* AlAs (P63mc), on the lattice of AlP: GGA-PBEsol (remark: without LO-TO splitting) highest optical phonon frequency at Γ 407 cm^-1; vs experimental value: unstrained AlAs (zinc blende, F-43m): highest zone-centre phonon 363 cm⁻¹ (Raman)
* Ba3SrTe4 (Pm-3m), +2% [110] uniaxial strain: r²SCAN (remark: without LO-TO splitting) highest optical phonon frequency at Γ 110 cm^-1
* Ag4AlVO6 (F222): SevenNet-l3i5 (machine-learned potential) (remark: without LO-TO splitting) highest optical phonon frequency at Γ 608 cm^-1
* Na2MoO4 (Fd-3m), +1% biaxial strain in the (001) plane: r²SCAN (remark: without LO-TO splitting) highest optical phonon frequency at Γ 906 cm^-1; vs experimental value: unstrained Na2MoO4 (cubic spinel, Fd-3m): highest zone-centre phonon 888 cm⁻¹ (powder, 300 K, Raman spectroscopy)
* YCu (Pm-3m), constrained to the YZn lattice: PET-MAD-S 1.6 (machine-learned potential) (remark: without LO-TO splitting) highest optical phonon frequency at Γ 116 cm^-1
* MgIr2O4 (Fd-3m): PET-OMAD-S (machine-learned potential) (remark: without LO-TO splitting) highest optical phonon frequency at Γ 608 cm^-1
* Ca3Ag3PAs2 (P-6): GGA-PBEsol (remark: without LO-TO splitting) highest optical phonon frequency at Γ 255 cm^-1
* NbTiN2 (P-6m2): PET-OMat-S (machine-learned potential) (remark: without LO-TO splitting) highest optical phonon frequency at Γ 614 cm^-1
* SiGe (P3m1), -1% uniaxial strain along [0001]: Tersoff (force field) (remark: without LO-TO splitting) highest optical phonon frequency at Γ 512 cm^-1; vs experimental value: Si0.5Ge0.5 (diamond-type random alloy, Fd-3m): highest zone-centre phonon 490 cm⁻¹ (film, 300 K, Raman scattering)
* NbMnCoAl (F-43m): r²SCAN (remark: without LO-TO splitting) highest optical phonon frequency at Γ 341 cm^-1
* CuMg (Pm-3m), +0.75% shear strain between [001] and [110]: GGA-PBEsol (remark: without LO-TO splitting) highest optical phonon frequency at Γ 248 cm^-1
* TiTaNbIr9 (P4mm): MACE-MPA-0 (machine-learned potential) (remark: without LO-TO splitting) highest optical phonon frequency at Γ 227 cm^-1
* Cd5HgTe6 (P3m1): GGA-PBEsol (remark: without LO-TO splitting) highest optical phonon frequency at Γ 159 cm^-1
* SrCaF4 (R-3m): GGA-PBEsol (remark: without LO-TO splitting) highest optical phonon frequency at Γ 324 cm^-1
* GeBiInTe4 (I-4m2): PET-OMat-S (machine-learned potential) (remark: without LO-TO splitting) highest optical phonon frequency at Γ 149 cm^-1
* Ba2ZrSnO6 (P4/mmm): MACE-MPA-0 (machine-learned potential) (remark: without LO-TO splitting) highest optical phonon frequency at Γ 662 cm^-1